DFT results

Calculations on Ga6As in R-3m with PBE yield a lowest zone-centre optic mode frequency (negative when imaginary) of 42.76 1/cm.
Calculations on rhombohedral Pd3Bi2Te2 in R-3m with PBEsol yield a lowest zone-centre optic mode frequency (negative when imaginary) of -39.20 1/cm.
With MACE-MPA-0 (machine-learned potential), we obtain for Cu2InAlO4 in P-3m1 a lowest zone-centre optic mode frequency (negative when imaginary) of 48.42 1/cm.
With PBE, we obtain for cubic GaAl3N4 in P-43m ((001) biaxial strain, ε = +2%) a lowest zone-centre optic mode frequency (negative when imaginary) of 238.4 1/cm and an average high-frequency dielectric constant of 4.977.
With MACE-MPA-0 (machine-learned potential), we obtain for rock-salt LuBi (under uniaxial strain of +0.8% in the [111] direction) a lowest zone-centre optic mode frequency (negative when imaginary) of 111.2 1/cm.
Calculations on Cd5S2SeTe2 in R3m (-2.25% uniaxial strain along [0001], other dimensions held) with r2SCAN yield a lowest zone-centre optic mode frequency (negative when imaginary) of 19.77 1/cm.
With PBE, we obtain for hcp Rh in P6_3/mmc a lowest zone-centre optic mode frequency (negative when imaginary) of 149.6 1/cm.
Calculations on trigonal HgZnSe2 in P3m1 (under +3% shear between [11-20] and [1-100]) with PBEsol yield a lowest zone-centre optic mode frequency (negative when imaginary) of 28.52 1/cm.
With PET-OMat-S (machine-learned potential), we obtain for orthorhombic CoTiNiAl in Pmmm a lowest zone-centre optic mode frequency (negative when imaginary) of 136.7 1/cm.
With LDA, we obtain for alpha-quartz GeO2 in P3221 a lowest zone-centre optic mode frequency (negative when imaginary) of 121.1 1/cm, an average high-frequency dielectric constant of 3.240, a mean long-wavelength refractive index of 1.800 and a birefringence n_∥ − n_⊥ relative to the optic axis of 0.035. In the lab, it shows a refractive index of 1.735 (quartz) and a size of the birefringence of 0.04 (hexagonal). In the lab, GeO2 (P42/mnm) shows an electronic permittivity of 4.1 (in the basal plane).
Calculations on rhombohedral Bi2RuFeO6 in R3 with MACE-MPA-0 (machine-learned potential) yield a lowest zone-centre optic mode frequency (negative when imaginary) of 75.27 1/cm.
Calculations on In2GaP3 in I-4m2 (on the lattice of In2GaAs3) with MACE-MPA-0 (machine-learned potential) yield a lowest zone-centre optic mode frequency (negative when imaginary) of 72.89 1/cm.